crystal & space group & system & method & remark & volume [Å³/atom] & experimental value \\
\hline
NbTa2N3 & No. 38 & - & optB86b-vdW & - & 10.9 & - \\
Pb5S2Se2Te & No. 160 & +1% uniaxial strain parallel to [0001] & r²SCAN+rVV10 & - & 28.9 & - \\
Ti3Hf & P63/mmc & - & MS-PBEl & - & 18.5 & - \\
Ru2SrSi2 & No. 139 & - & PBEsol & doubtful: it relaxed to a cell whose proportions differ from the given one's by over 8% & 17.7 & - \\
PbCoRuO6 & No. 149 & external pressure of 4 GPa & MACE-MPA-0 (machine-learned potential) & - & 12.0 & - \\
SnAg2MgSSe3 & No. 8 & - & PET-OMat-S (machine-learned potential) & - & 27.2 & - \\
Sn2HfS4Se2 & No. 164 & - & HSE06+D3(BJ) & - & 22.5 & - \\
TiCsO6Cl & No. 149 & - & MACE-MPA-0 (machine-learned potential) & - & 16.4 & - \\
SiBr3 & R-3 & at 3 GPa & r²SCAN+D3(BJ) & - & 27.8 & SiBr3 (C2/m) at ambient pressure: volume 33.76 Å³/atom (173 K, diffraction) \\
AlNiPdHf & No. 216 & - & LDA & - & 14.5 & - \\
RhAuS2 & No. 166 & - & PBEsol & - & 18.5 & - \\
Na2RbCs3P2 & No. 156 & - & r2SCAN & - & 37.9 & - \\